Simulation summary

Crystal	Symmetry	System	experiment	Functional	Remark	E<sub>vac</sub> − E<sub>VBM</sub> [eV]
α-GeSe	Pnma	sheet, 1 layer	GeSe (orthorhombic (GeS-type, Pnma)): ionisation energy 5.47 eV (photoemission)	HSE06@PBE	-	4.75
Mo<sub>2</sub>S<sub>2</sub>SeTe	-	free-standing 2D crystal	-	DFT-HSE06	doubtful	5.26
(11-20)-oriented Al<sub>2</sub>CS surface	#160	10.4 Å thick film	-	HSE06@PBE	-	5.31
Ni1 O3 P1	C2/m	2D sheet, 1 monolayer	-	DFT (LDA)	not the ground state	7.39
(11-20)-oriented HgZnSeTe surface	#160	8.6 Å thick film	-	HSEsol	-	5.92
BiSbSeTe<sub>2</sub>	#11	free-standing 2D crystal, 2L	-	PBEsol+D3(BJ)	-	5.07
GeSiO4	C2221	(110) surface, 5.0 Å film	-	WC	-	8.49
(10-10)-oriented 2H-ZnS surface	-	9.8 Å thick film	ZnS (phase not stated): ionisation energy 7.5 eV (photothreshold)	optB86b-vdW	-	6.09